PBEsol gives the (001) face of orthorhombic AuAg3 (Pmmn) (t_film = 14.9 Å) a calculated energy gap of 0.00 eV.

PBEsol predicts that rhombohedral Zr3Si3N8 (R3) has a calculated maximum bandgap in the neighbourhood of the Fermi energy of 2.420 eV and a calculated energy gap between occupied and unoccupied states of 2.420 eV.

HSE06@PBE gives MgCdSTe (P3m1) a calculated E_g^dir of 1.398 eV.

PBEsol gives a neutral Lu vacancy in fluorite-type LuH2 (Fm-3m) (24-atom cell) a density of states within about 0.4 eV of the Fermi energy of 0.196 states/eV per atom.

PBEsol gives v(Sc) (q = 0) in rhombohedral In2ScGaO6 (R3) (supercell size: 40 atoms, reference: pure elements) a formation energy E_f of 13.32 eV.

r2SCAN gives the (11-20) face of rhombohedral ordered Cd0.6Hg0.4S0.6Se0.4 (R3m) (t_film = 4.3 Å) a calculated energy gap of 1.91 eV.

PBE predicts that A7 Sb has a cell volume per atom of 31.8 Å³ per atom. In the lab, it shows a volume of 29.99 Å³/atom (78 K, diffraction).

BLYP predicts that v(Zr) (q = 0) in monoclinic ZrO2 (P21/c) (24-site supercell, μ_Zr at the Zr-rich limit) (remark: doubtful: it includes the strain energy of another functional's geometry) has a formation energy E_f of 16.40 eV.

PBE predicts that Y(Zr) in rhombohedral ordered Hf0.5Zr0.5C (R-3m) (+1% (0001) biaxial strain ({111} of the parent cubic lattice), 1 out of 8 replaced) has a density of states within about 0.4 eV of the Fermi energy of 0.172 states/eV per atom.

HSE06 gives a sheet of rhombohedral GeBi2Te4 (R-3m) (1L) a calculated E_g^dir of 1.510 eV. In experiments on bulk GeBi2Te4 (R-3m), the band gap is 0.18 eV.

SevenNet-0+D3(BJ) (machine-learned potential) predicts that v(O) (q = 0) (next to 1 Ge) in tetragonal Ba2ZnGe2O7 (P-421m) (supercell size: 24 atoms, reference: pure elements) has a formation energy E_f of 3.68 eV.

PBE gives tetragonal LaNO4 (I41/amd) a ΔH_f of -1.40 eV per atom.

MACE-MPA-0 (machine-learned potential) predicts that the (001) face of monoclinic ordered Ge0.5Si0.5O2 (P21) (t_film = 14.3 Å) has a surface energy of 1.39 J/m2.

PBE+D3(BJ) gives Sb(i) (q = 0) in rhombohedral Sb2Se2Te (R3m) ((0001) biaxial strain ε = +2%, 35-atom cell, relative to the pure elements) a formation energy E_f of 1.96 eV.

PBE gives MoSeTe (P-3m1) a calculated energy gap of 0.44 eV.

PBEsol predicts that CuPt-ordered In0.5Ga0.5P (R3m) has a cell volume per atom of 22.7 Å³ per atom.

PBE+D3(BJ) gives the (11-20) face of trigonal ordered MgS0.5Se0.5 (P3m1) (t_film = 8.3 Å) an electron affinity χ of 3.46 eV.

r2SCAN gives triclinic Li8Se3SO16 (P1) a cell volume per atom of 12.5 Å³ per atom.

RPBE predicts that v(B) (q = 0) (site 2 of 2) in monoclinic AlBN2 (Cm) (32-atom supercell, -0.5% in-plane biaxial strain, (001)-oriented in the ordered crystal's frame) has a net spin magnetic moment per cell of 3 Bohr magnetons and a maximum site-projected spin moment of 0.737 Bohr magnetons.

MACE-MPA-0+D3(BJ) (machine-learned potential) predicts that a neutral Te vacancy (next to 3 W) in MoWS2Te2 (P3m1) (24-atom cell, from the pure elements) has a formation energy E_f of 1.62 eV.

PET-OMat-S (machine-learned potential) gives v(Sb) (q = 0) (site 2 of 2) in triclinic ordered AlP0.25As0.25Sb0.5 (P1) (supercell size: 32 atoms, reference: pure elements) a formation energy E_f of 2.22 eV.

PBEsol gives L10 NiFe a density of states within about 0.4 eV of the Fermi energy of 0.841 states/eV per atom, a spin polarization ratio near the Fermi energy of -19.72 % and a maximum site-projected spin moment of 2.543 Bohr magnetons. As measured, NiFe (alloy, Fm-3m) has an ordered moment of 2.6 μB (for Fe, neutron diffuse scattering).

optB88-vdW predicts that the (110) face of tetragonal RhNiAl2 (P4/mmm) (t_film = 6.2 Å) has a density of states within about 0.2 eV of the Fermi energy of 0.506 states/eV per atom.

PBE+D3(BJ) predicts that a sheet of monoclinic BiSbS3 (C2/m) (1L) has a calculated energy gap of 0.72 eV.